r2SCAN meta-GGA gives InGa4As5 [#82] a directionally averaged hole effective mass (harmonic mean) of 0.101 m0.
DFT-LDA gives tin(IV) fluoride (SnF4) [#139] (biaxially strained by +0.8% in the (001) plane) (remark: doubtful) a directionally averaged hole effective mass (harmonic mean) of 2.879 m0.
DFT-LDA predicts that ZrO2 [P42/nmc] (+2.4% uniaxial strain along [110]) (remark: doubtful) has a directionally averaged hole effective mass (harmonic mean) of 1.350 m0.
DFT (PBEsol) gives 2H-tungsten diselenide (biaxially strained by -1% in the (0001) plane) a directionally averaged hole effective mass (harmonic mean) of 0.893 m0. Experimentally, WSe2 (2H (Bernal-stacked) bilayer, P63/mmc) has a hole mass of 0.38 m_e (few layers, 2 layers, scanning SET compressibility).
DFT (PBE) predicts that Pb2SnTiO6 [#225] has a directionally averaged hole effective mass (harmonic mean) of 0.541 m0, a G_Hill of 61.05 GPa and an aggregate Young's modulus Y (VRH) of 161.5 GPa.
DFT (PBE) gives cadmium metastannate (CdSnO3) [#155] (+1.6% biaxial strain parallel to (11-20), zero out-of-plane strain) (remark: doubtful) a directionally averaged hole effective mass (harmonic mean) of 1.753 m0.
PBE+D3(BJ) predicts that Li4GeCS6 [Cm] (remark: doubtful) has a directionally averaged hole effective mass (harmonic mean) of 0.921 m0.
TPSS gives GaAlAs2 [#8] (under uniaxial strain of -1.6% in the [100] direction) a directionally averaged hole effective mass (harmonic mean) of 0.183 m0.
optB88-vdW gives Li2NbBiO6 [#146] (biaxially strained by +4.5% in the (0001) plane) (remark: doubtful) a directionally averaged hole effective mass (harmonic mean) of 3.050 m0.
PBE+D2 predicts that Ge5SiN8 [F-43m] (-3% biaxial strain in the (001) plane) (remark: doubtful) has a directionally averaged hole effective mass (harmonic mean) of 0.698 m0.
DFT (PBE) gives t-lanthanum niobate (under +1.5% shear between [110] and [001]) (remark: doubtful) a directionally averaged hole effective mass (harmonic mean) of 2.237 m0.
RPBE predicts that GeSnO3 [#38] has a directionally averaged hole effective mass (harmonic mean) of 1.819 m0.